First-principles data

rev-vdW-DF2 predicts that hexagonal Hf₄SnC₂Bi (space group #187) (remark: doubtful) has an electronic density of states near the Fermi level (within about 0.4 eV) of 0.398 states/eV per atom.

r2SCAN+rVV10 predicts that tetragonal NiAg₂Cu₄ (space group #107) has an E_form of 0.08 eV per atom.

B1WC predicts that orthorhombic Be₃ZnTe₂S₂ (space group #35) has a formation energy referenced to the P-43m phases of Be₃ZnTe₄ and Be₃ZnS₄ of 90.75 meV/atom.

DFT-HSE06 predicts that a neutral Mo-on-Ti antisite in TiMoPd6 (space group Pmm2) (32-atom cell) has an electronic density of states near the Fermi level (within about 0.4 eV) of 0.511 states/eV per atom.

DFT (LDA) predicts that Hg substituting for Al (4-fold site) in ScNiAl4 (space group P21/m) (1 in 16) has an electronic density of states near the Fermi level (within about 0.4 eV) of 0.351 states/eV per atom.

DFT-r2SCAN gives a Si-on-Ge substitution (SiGe) in tetragonal ordered BeSn₀.₅Ge₀.₅P₂ (space group #82) (1 in 4) an energy of substitution of -0.42 eV.

mBEEF gives rhombohedral BaMgPdAl (space group #160) (remark: doubtful: it includes the strain energy of another functional's geometry) an E_form of -0.49 eV per atom.

DFT-r2SCAN predicts that a neutral W vacancy (site 1 of 2) in W2Ru3Ir3 (space group Pm) (32-atom cell, from the pure elements) has an energy of formation of 4.45 eV.

DFT-r2SCAN predicts that Ti3N (space group R-3c) has a volume of 13.8 Å³ per atom.

DFT-r2SCAN gives the (11-20) surface of Zr2Zn2GaAl (space group P-6m2) (4.3 Å film) an electronic density of states near the Fermi level (within about 0.2 eV) of 0.902 states/eV per atom.

PET-MAD-S 1.6 (machine-learned potential) predicts that a neutral Rh vacancy (VRh) in tetragonal SrRh₂SiGe (space group #107) (25-atom cell, from the pure elements) has an energy of formation of 2.66 eV.

DFT-r2SCAN predicts that a Cs-on-Rb substitution (CsRb) (site 1 of 3) in monoclinic ordered Rb₁.₅K₀.₅AuSb (space group #6) (1 in 12) has an energy of substitution of -0.04 eV.

rVV10 gives an ultrathin sheet of triclinic SbP (space group #2) (2 layers) (remark: doubtful) a workfunction of 4.56 eV.

WC gives rhombohedral CuPd₄O₈ (space group #160) (remark: doubtful: it includes the strain energy of another functional's geometry) a formation energy referenced to the F-43m phases of Cu₅O₈ and Pd₅O₈ of 1.113 meV/atom.

DFT-r2SCAN predicts that a Sb-on-Bi substitution (SbBi) in rhombohedral MoBiF₆ (space group #148) (1 in 4) has an energy of substitution of 0.88 eV.

HISS gives In substituting for Au (site 2 of 3) in La2Au4AgGa3 (space group C222) (1 in 12) an electronic density of states near the Fermi level (within about 0.4 eV) of 0.424 states/eV per atom.

DFT-HSE06 gives a Zn-on-Fe substitution (ZnFe) in tetragonal Fe₂PtPdSi₂ (space group #99) (1 in 8) an electronic density of states near the Fermi level (within about 0.4 eV) of 0.298 states/eV per atom, a DOS spin polarization near EF of -7.61 %, a total spin moment ms of the cell of 17.39 μB and a maximum local spin moment of 2.904 μB.

HSE03 predicts that a neutral Te vacancy (VTe) (4-fold site) in monoclinic SrScCuTe₃ (space group #11) (24-atom cell) has a calculated largest spacing between adjacent energy levels near the Fermi level of 0.883 eV and a calculated ε(lowest unoccupied) − ε(highest occupied) of 0.883 eV.

TM predicts that triclinic NaBH₃ (100) (space group #2) (14.3 Å film) (remark: doubtful: it includes the strain energy of another functional's geometry) has a surface energy γ of 1.24 J m⁻².

HSE12 gives monoclinic VNbO₄ (110) (space group #15) (8.8 Å film) an EA of 3.55 eV.

DFT-HSE06 predicts that a Ru-on-Zr substitution (RuZr) in monoclinic ZrO₂ (1 in 8) has a calculated largest spacing between adjacent energy levels near the Fermi level of 2.143 eV, a calculated ε(lowest unoccupied) − ε(highest occupied) of 2.143 eV, a total spin moment ms of the cell of 2 μB and a maximum local spin moment of 1.283 μB. Experimentally, undoped ZrO2 (P21/c) has a band gap of 5.5 eV.

DFT-r2SCAN predicts that Cd4HgSeTe4 (space group I-4) has a volume of 33.9 Å³ per atom.

DFT-HSE06 predicts that orthorhombic Mg₃In₂Ga (010) (space group #65) (6.8 Å film) (remark: doubtful: it includes the strain energy of another functional's geometry) has a surface energy γ of 0.68 J m⁻².

DFT-HSE06 gives tetragonal Rb₂NbO₃F (100) (space group #107) (4.0 Å film) a calculated min. direct gap of 5.065 eV.